## Nb2As3P in C2/m
DFT (PBE) results
V/N: 18 Å³ per atom

## Mg₇Zn in No. 187
PET-OMAD-S (machine-learned potential) results
V/N: 21 Å³ per atom

## ZnAl2O4 spinel in Fd-3m
r²SCAN+D3(BJ)-ATM results
V/N: 9 Å³ per atom
lab value: volume 9.44 Å³/atom (diffraction)

## Al₄GeO₈ in No. 12
DFT (PBEsol) results
V/N: 10 Å³ per atom